First-principles data

With DFT (LDA), we obtain for tetragonal ZnIn2Se4 (space group P-42m) (+2% biaxial strain in the (001) plane, other dimensions held) (remark: without LO-TO splitting) a top zone-centre optical mode of 221 cm-1.
Calculations on monoclinic K2TeSe3 (space group Cc) (on the lattice of K2TeS3) with DFT-PBEsol (remark: without LO-TO splitting) yield a top zone-centre optical mode of 222 cm-1.
With Stillinger-Weber (force field), we obtain for monoclinic CdZnSeTe (space group Cc) (remark: without LO-TO splitting) a top zone-centre optical mode of 309 cm-1.
Calculations on trigonal HgB2C8N8 (space group P-3m1) (+3% biaxial strain in the (0001) plane) with PET-MAD-S 1.6+D3(BJ) (machine-learned potential) (remark: without LO-TO splitting) yield a top zone-centre optical mode of 2201 cm-1.
Calculations on orthorhombic Sc4As3S (space group Cmmm) (+2% biaxial strain in the (001) plane, other dimensions held) with hybrid DFT (HSE06) (remark: without LO-TO splitting) yield a top zone-centre optical mode of 279 cm-1.
Calculations on RbBrF2 (space group R-3m) (-2.25% biaxial strain in the (0001) plane) with HISS (remark: without LO-TO splitting) yield a top zone-centre optical mode of 495 cm-1.
With r²SCAN+rVV10, we obtain for trigonal Ti3S2Te4 (space group P3m1) (at 2 GPa) (remark: without LO-TO splitting) a top zone-centre optical mode of 344 cm-1.
Calculations on triclinic SrLaZnNbO6 (space group P1) with DFT-PBEsol (remark: without LO-TO splitting) yield a top zone-centre optical mode of 756 cm-1.
Calculations on tetragonal SrPbCl4 (space group P4/mmm) (on the lattice of BaPbCl4) with DFT (r2SCAN) (remark: without LO-TO splitting) yield a top zone-centre optical mode of 189 cm-1.
With DFT-PBEsol, we obtain for Bi2Se2Te (space group I4/mmm) (remark: without LO-TO splitting) a top zone-centre optical mode of 179 cm-1. As measured, Bi2Se2Te (rhombohedral tetradymite-type, R-3m) has a highest zone-centre phonon of 159 cm⁻¹ (300 K, polarised micro-Raman).
Calculations on hexagonal VS2 (space group P63/mmc) (on the lattice of NbS2) with r²SCAN+D3(BJ) (remark: without LO-TO splitting) yield a top zone-centre optical mode of 390 cm-1. As measured, unstrained VS2 (P-3m1) has a highest zone-centre phonon of 390 cm⁻¹ (powder, 5 K, far-infrared absorption in a CsI pellet).
Calculations on chalcopyrite CuGaSe2 (space group I-42d) (+1.6% uniaxial strain along [100]) with DFT (r2SCAN) (remark: without LO-TO splitting) yield a top zone-centre optical mode of 243 cm-1. Measurements on unstrained CuGaSe2 (I-42d) find a highest zone-centre phonon of 257 cm⁻¹ (polarised infrared reflectivity).
With DFT (r2SCAN), we obtain for tetragonal Ta2PdSb3 (space group P-4m2) (on the lattice of Zr2PdSb3) (remark: without LO-TO splitting) a top zone-centre optical mode of 155 cm-1.
Calculations on L10 FePt (space group P4/mmm) (+2% uniaxial strain along [100]) with MEAM (force field) (remark: without LO-TO splitting) yield a top zone-centre optical mode of 229 cm-1.
Calculations on triclinic Ag4TeS7 (space group P1) (+2.4% biaxial strain in the (001) plane) with DFT (r2SCAN) (remark: without LO-TO splitting) yield a top zone-centre optical mode of 434 cm-1.
With DFT-PBEsol, we obtain for cubic VWTiRu (space group F-43m) (remark: without LO-TO splitting) a top zone-centre optical mode of 303 cm-1.
With DFT (r2SCAN), we obtain for orthorhombic La4O4TeS (space group Cmmm) (+0.8% biaxial strain in the (100) plane) (remark: without LO-TO splitting) a top zone-centre optical mode of 531 cm-1.
With DFT (LDA), we obtain for 1T-VTe2 (-1.5% biaxial strain in the (0001) plane) (remark: doubtful; without LO-TO splitting) a top zone-centre optical mode of 307 cm-1.
Calculations on tetragonal KNa2PO4 (space group I-42m) with PET-OMAD-S (machine-learned potential) (remark: without LO-TO splitting) yield a top zone-centre optical mode of 968 cm-1.
With DFT-PBEsol, we obtain for orthorhombic WP2 (space group Cmc21) (+2% biaxial strain in the (001) plane, other dimensions held) (remark: without LO-TO splitting) a top zone-centre optical mode of 513 cm-1. Measurements on unstrained WP2 (Cmc21) find a highest zone-centre phonon of 550 cm⁻¹ (single crystal, Raman scattering).
With DFT-PBEsol, we obtain for monoclinic TaNbWCu3 (space group Pm) (remark: without LO-TO splitting) a top zone-centre optical mode of 246 cm-1.
Calculations on tetragonal NaLiSe (space group P4/nmm) with DFT (LDA) (remark: without LO-TO splitting) yield a top zone-centre optical mode of 419 cm-1.
Calculations on tetragonal Ga5P2Sb3 (space group I-4m2) (on the lattice of Al5P2Sb3) with DFT-PBEsol (remark: without LO-TO splitting) yield a top zone-centre optical mode of 324 cm-1.
With EAM (force field), we obtain for tetragonal MgAuPd2 (space group P4/mmm) (remark: without LO-TO splitting) a top zone-centre optical mode of 338 cm-1.
With DFT-PBEsol, we obtain for Zr3TiV4Ge4 (space group I4mm) (remark: without LO-TO splitting) a top zone-centre optical mode of 315 cm-1.
Calculations on PtSbSe (space group Pmn21) with PET-MAD-S 1.6 (machine-learned potential) (remark: without LO-TO splitting) yield a top zone-centre optical mode of 205 cm-1.
Calculations on orthorhombic GeTiO4 (space group Cmmm) with DFT (r2SCAN) (remark: without LO-TO splitting) yield a top zone-centre optical mode of 826 cm-1.
With SevenNet-0 (machine-learned potential), we obtain for orthorhombic Re2FeSn3 (space group Cmmm) (on the lattice of Mn2FeSn3) (remark: without LO-TO splitting) a top zone-centre optical mode of 241 cm-1.
Calculations on cubic HfZrCo4 (space group F-43m) with DFT-PBEsol (remark: without LO-TO splitting) yield a top zone-centre optical mode of 321 cm-1.
With DFT (r2SCAN), we obtain for tetragonal B3N2P (space group I-4m2) (at 9 GPa) (remark: without LO-TO splitting) a top zone-centre optical mode of 1080 cm-1.
With HSE12s, we obtain for cubic LiPdP (space group F-43m) (remark: without LO-TO splitting) a top zone-centre optical mode of 424 cm-1.
With PET-OMat-S+D3(BJ) (machine-learned potential), we obtain for orthorhombic MgZn4S3Te2 (space group Imm2) (remark: without LO-TO splitting) a top zone-centre optical mode of 356 cm-1.